Calculated properties

| formula | symmetry | system | functional | remark | result | experiment |
|---|---|---|---|---|---|---|
| Sc3InN4 | I4/mmm | at 1.5 GPa | HSE06 | - | computed lowest direct bandgap 1.795 eV | - |
| Ge2Si | P3m1 | -2.25% biaxial strain in the (0001) plane, other dimensions held | GFN1-xTB (tight binding) | doubtful: the gap is so narrow that the bands may be crossed or inverted | computed lowest direct bandgap 1.199 eV | - |
| ordered Mg₀.₂₅Zn₀.₂₅Hg₀.₅Se₀.₂₅Te₀.₇₅ | Pmm2 | - | PBEsol | doubtful: the gap is so narrow that the bands may be crossed or inverted | computed lowest direct bandgap 0.140 eV | - |
| SnZnS2 | C2 | - | PBEsol | - | computed lowest direct bandgap 1.305 eV | - |
| K₂SnHfSe₄ | P2/m | - | HISS+SOC | - | computed lowest direct bandgap 0.887 eV; hole conductivity effective mass (directional harmonic mean) 0.297 m_e | - |
| ordered RbCl₀.₂₅Br₀.₇₅ | Pm3̄m | - | HSE06 | - | computed lowest direct bandgap 5.545 eV; hole conductivity effective mass (directional harmonic mean) 1.561 m_e; arithmetic mean of the Voigt and Reuss shear moduli 7.00 GPa; Hill Young's modulus EH 17.84 GPa; C11 30.38 GPa; C12 4.60 GPa | - |
| SrBi₂S₄ | Cmcm | - | DD-r2SCANH+SOC | - | computed lowest direct bandgap 0.911 eV | - |
| BaAl₂B₂O₇ | R32 | at the lattice parameters of BaSb₂B₂O₇ | DD-PBE0 | - | computed lowest direct bandgap 6.043 eV | unstrained BaAl2B2O7 (R32): optical gap = 6.19 eV |
| Se2S | C2 | +1.2% biaxial strain in the (010) plane | LMBJ | - | computed lowest direct bandgap 1.860 eV | - |
| BaY₂O₄ | Fd3̄m | under biaxial strain of +1.5% in the (110) plane | revM11 | - | computed lowest direct bandgap 10.25 eV | - |
| ZnWN₂ | P6₃/mmc | under biaxial strain of -1.5% in the (101̄0) plane | PBEsol | - | computed lowest direct bandgap 1.679 eV | - |
| HgF | I4/mmm | at 4 GPa | revM06 | - | computed lowest direct bandgap 5.209 eV | - |
| chalcopyrite AgAlS2 | I-42d | +1% uniaxial strain along [001] | MN15-L | - | computed lowest direct bandgap 2.846 eV | unstrained AgAlS2 (chalcopyrite, I-42d): band gap = 3.13 eV |
| ScSb3Se6 | R3m | - | HSE06+D3(BJ) | - | computed lowest direct bandgap 0.732 eV | - |
| Li₂PbGeS₄ | I4̄2m | under uniaxial strain of +2.4% in the [001] direction | DD-r2SCANH | - | computed lowest direct bandgap 3.429 eV | - |
| SrAl₂O₄ | Pnma | - | MGGAC | - | computed lowest direct bandgap 5.446 eV | SrAl2O4 (P21): optical gap = 6.5 eV (onset of fundamental absorption in VUV spectra) |